crystal; symmetry; case; experiment; functional; volume [Å³ per atom]
ZnCd₅Te₄Se₂; Cm, No. 8; -; -; HSE; 32.1
Ga₂InBSb₄; Pm, No. 6; -; -; r²SCAN; 27.5
SiGeS₂Se₂; P2₁, No. 4; -; -; BEEF-vdW; 29.3
PbAg₂GeCl₆; R3, No. 146; -; -; HSE; 29.3
tantalum digermanide; I4/mcm, No. 140; -; TaGe2 (P6222): volume = 15.79 Å³/atom (diffraction); GGA-PBEsol; 17.7
BiKFr₂H₂F₄; I4/mmm, No. 139; -; -; PET-MAD-S 1.6 (machine-learned potential); 22.8
La2CuOsSi6; Amm2; -; -; GGA-PBEsol; 17.6
TiZrCu2; P4mm; -; -; MS-B86bl; 15.7
Nb2V3Fe; R-3m; +1.5% biaxial strain in the (0001) plane; -; r²SCAN; 14.7
CdSiN₂; I-4m2, No. 119; -; -; GGA-PBEsol; 18.7
ScLuS₂BrCl; Pmm2, No. 25; -; -; r²SCAN+D3(BJ); 25.3
Sn₂Ag; Fm-3m, No. 225; biaxially strained by +0.8% in the (111) plane; -; HSE; 25.6